Simulation summary

matlockite-type SrFBr (space group P4/nmm), -2% uniaxial strain along [110] / PBE / lowest optical phonon at the zone centre (negative if imaginary): 80.82 cm⁻¹ / mean electronic relative permittivity: 3.161 / long-wavelength refractive index (mean over directions): 1.778; vs experimental value: unstrained SrFBr (P4/nmm): refractive index = 1.728 (powder, at 589 nm, in the basal plane, grain immersion in white light)
AgLi3 (space group Fm-3m, cubic), +1.6% biaxial strain in the (001) plane / PBEsol / lowest optical phonon at the zone centre (negative if imaginary): 169.8 cm⁻¹
ordered MgS0.5Se0.5 (space group P3m1, trigonal) / PBE / lowest optical phonon at the zone centre (negative if imaginary): 73.31 cm⁻¹ / mean electronic relative permittivity: 4.338
SnHfO4 (space group F-43m) / PBEsol / lowest optical phonon at the zone centre (negative if imaginary): 20.70 cm⁻¹ / mean electronic relative permittivity: 2.288 / long-wavelength refractive index (mean over directions): 1.512 / birefringence (extraordinary less ordinary index): 0.000
Cd4SSeTe2 (space group Pm), -3% biaxial strain in the (001) plane / PET-OMat-S (machine-learned potential) / lowest optical phonon at the zone centre (negative if imaginary): 21.13 cm⁻¹
ordered Ge0.125Si0.875 (space group R3, rhombohedral) / GFN1-xTB (tight binding) / lowest optical phonon at the zone centre (negative if imaginary): 114.9 cm⁻¹
zirconium germanate (space group P2_12_12, orthorhombic) / rigid-ion Morse (force field) / lowest optical phonon at the zone centre (negative if imaginary): 95.89 cm⁻¹
Au2Cd3Ni3 (space group Pmmm, orthorhombic) / PBE / lowest optical phonon at the zone centre (negative if imaginary): 56.28 cm⁻¹
iridium dioxide (space group P4_2/mnm, tetragonal) / PBEsol / lowest optical phonon at the zone centre (negative if imaginary): 177.3 cm⁻¹
CO4Si (space group F-43m, cubic) / PBEsol / lowest optical phonon at the zone centre (negative if imaginary): -210.2 cm⁻¹ / mean electronic relative permittivity: 2.327 / long-wavelength refractive index (mean over directions): 1.526 / birefringence (extraordinary less ordinary index): 0.000
In4GaP5 (space group I-4m2) / PET-OMAD-S (machine-learned potential) / lowest optical phonon at the zone centre (negative if imaginary): 53.86 cm⁻¹
marcasite-type ruthenium diarsenide / WC / lowest optical phonon at the zone centre (negative if imaginary): 126.9 cm⁻¹